Simulation summary

Within PBE0, B1 NY (+1.6% biaxial strain parallel to (001)) is found to have a computed band gap of 1.8 eV. Experiment gives unstrained NY (Fm-3m) a band gap of 1.5 eV.

Within rev-vdW-DF2, a two-dimensional crystal of MoSe4W is found to have an ionization potential of 5.4 eV.

Within SevenNet-0 (machine-learned potential), pyrophanite (MnTiO3) (space group R-3) is found to have a bulk modulus of 148 GPa. Experiment gives MnTiO3 (R-3) a bulk modulus of 170 GPa.

Within PBE0@PBE, alpha-Zn3P2 (space group P42/nmc) is found to have a computed band gap of 1.7 eV. Experimentally, it has a band gap of 1.5 eV (tetragonal, direct).

Within r²SCAN, Pb3CdSe4 (space group C2/m) (+3% biaxial strain in the (100) plane) is found to have a lattice constant a of 13.77 Å, a lattice constant b of 4.410 Å, a lattice constant c of 7.671 Å, a density of 7.628 g/cm³, a mean distance to the nearest neighbour of 2.947 Å and a shortest distance from Se to its first shell of neighbours of 2.885 Å.

Within LDA, Mo4Se5Te3 (space group Pm) is found to have a computed band gap of 0.6 eV.

Within LDA (VWN), B8 AlP (under 2 GPa pressure, NiAs-type starting geometry) (remark: doubtful: it includes the strain energy of another functional's geometry) is found to have an enthalpy relative to the P63/mmc structure of -480.4 meV/atom.

Within HSE, NbO6Pb2Sc (space group P4/mmm) is found to have a computed smallest direct gap of 2.361 eV. In experiments on NbO6Pb2Sc (alloy, Pm-3m), the band gap is 3.2 eV (optical absorption edge).

Within GGA-PBE, NaNbO3 (space group R3m) (remark: without LO-TO splitting) is found to have a highest zone-center phonon of 617 cm-1.

HfTaC2 (space group R-3m) was studied in WC, where its density of states within about 0.2 eV of the Fermi level equals 0.241 states/eV per atom.

Within GGA-PBEsol, Al3As2InSb2 (space group Amm2) (remark: doubtful: the gap is so narrow that the bands may be inverted) is found to have an electron effective mass of 0.07 m_e.

AgAl3Fe2O8 (space group R3m) was studied in PBE+U, where its largest spin moment on one atom equals 4.240 μB.

Within GGA-PBE, Ge5Si11 (space group Pm) is found to have a computed band gap of 0.3 eV.

Within PW91, GeSi2Sn (space group R3m) (+4.5% [11-20]/[0001] shear strain) is found to have a density of states within about 0.2 eV of the Fermi level of 0.055 states/eV per atom, an energy relative to the unstrained cell of 6.067 meV/atom and a shear stress of 1.697 GPa.

Within GGA-PBE, AlB2-type B2V (-3% biaxial strain parallel to (0001)) is found to have a lowest optical phonon at the zone centre (negative if imaginary) of 490.3 cm⁻¹.

Within GGA-PBE, GePt2Si (space group P21) is found to have a volume of 17 Å³/atom.

Within PBE0@PBE, MoO8W3 (space group P-6m2) is found to have a computed band gap of 1.7 eV.

Within r²SCAN, CrMoO6 (space group Amm2) (+3.6% biaxial strain parallel to (001)) is found to have a hole mass (harmonic mean over directions) of 1.556 m_e.

cubic perovskite KNiF3 (space group Pm-3m) was studied in RPBE, where its largest spin moment on one atom equals 1.600 μB. Experiment gives it an ordered moment of 2.2 μB (perovskite, for Ni).

CrO3Y (space group R3c) was studied in revPBE, where its magnetic moment equals 0.0 μB/atom.

Within WC, TiCoGa5 (space group P4/mmm) is found to have a density of states within about 0.2 eV of the Fermi level of 0.441 states/eV per atom.

tetragonal CoLa2O4 (space group I4/mmm) (nonmagnetic calculation) was studied in GGA-PBE, where its lattice constant a equals 3.860 Å, its lattice constant c equals 12.42 Å, its density equals 7.189 g/cm³ and its mean distance to the nearest neighbour equals 2.119 Å.

Within Tersoff (force field), Ge2Si (space group P3m1) ((0001) in-plane biaxial strain of +4.5%, no out-of-plane cell relaxation) is found to have an energy relative to the unstrained cell of 52.09 meV/atom and a mean in-plane stress, positive in tension of 7.724 GPa.

AsBGaSb (space group P3m1) was studied in PET-MAD-S 1.6 (machine-learned potential) (remark: doubtful: it relaxed to a cell whose proportions differ from the given one's by over 8%), where its lowest optical phonon at the zone centre (negative if imaginary) equals 29.42 cm⁻¹.

Within GGA-PBEsol, GeW (space group P213) is found to have a volume of 15 Å³/atom.

Within r2SCAN+rVV10, Se3W (space group P4/nmm) (remark: doubtful) is found to have a density of states within about 0.2 eV of the Fermi level of 0.289 states/eV per atom.

Within HSE06@PBE, MgGeN2 (space group R3m) (-0.75% biaxial strain in the (0001) plane) is found to have a computed smallest direct gap of 1.567 eV. In experiments on MgGeN2 (Pna21), the band gap is 4.28 eV (film, optical transmittance).

A two-dimensional crystal of BiSbSe4Sn was studied in GGA-PBE, where its formation energy equals -0.4 eV/atom.

Cu5Pt (space group P2/m) was studied in MACE-MPA-0 (machine-learned potential), where its lowest optical phonon at the zone centre (negative if imaginary) equals 73.14 cm⁻¹.

B2 FeCo (space group Pm-3m) was studied in rev-vdW-DF2, where its formation energy equals 0.0 eV/atom.

Within LDA, WMoTe4 (space group P-6m2) is found to have an electron effective mass of 0.41 m_e.

A two-dimensional crystal of S2Ta (biaxially strained in plane by +4%) was studied in GGA-PBEsol, where its work function equals 6.1 eV.